Benchmark for L12 Pd3Sn (Pm-3m)

Melting point. Calculations give 1522 K with DFT (PBEsol). Measurements give 1601 K.

Thermal expansion at 300 K. Calculations give 12.89 10⁻⁶/K with PET-OMAD-S (machine-learned potential), 12.03 10⁻⁶/K with DFT (PBEsol) and 13.51 10⁻⁶/K with r2SCAN meta-GGA. Measurements give 12.8 10⁻⁶/K (293 K).

Lattice constant a. Calculations give 3.997 Å with PBE0, 4.104 Å with LAK, 4.004 Å with r2SCAN meta-GGA, 3.989 Å with r2SCAN+D4, 3.997 Å with HSE06 hybrid DFT, 3.975 Å with DFT (PBEsol), 3.938 Å with DFT-LDA, 3.987 Å with SCAN, 4.01 Å with rev-vdW-DF2, 3.978 Å with r2SCAN0, 4.039 Å with DFT (PBE), 4.073 Å with BEEF-vdW, 3.961 Å with revPBE+D3 and 4.075 Å with rVV10. Experiment gives 3.978 Å (ordered Cu3Au type), 3.975 Å, 3.97 Å (cubic (fcc)) and 3.976 Å (single crystal, powder X-ray diffraction).

Volume. Calculations give 15.6 Å³/atom with AM05, 16.88 Å³/atom with BEEF-vdW, 15.7 Å³/atom with DFT (PBEsol), 15.9 Å³/atom with r2SCANh, 15.28 Å³/atom with DFT-LDA, 15.75 Å³/atom with OFR2, 15.8 Å³/atom with r2SCAN+rVV10, 16.47 Å³/atom with DFT (PBE), 15.81 Å³/atom with PET-OMat-S+D3(BJ) (machine-learned potential), 15.9 Å³/atom with vdW-DF-C09, 15.53 Å³/atom with revPBE+D3, 15.96 Å³/atom with PBE0, 15.99 Å³/atom with HSE06 hybrid DFT and 15.74 Å³/atom with mBEEF. In the lab it is 15.61 Å³/atom (diffraction) and 15.71 Å³/atom (diffraction).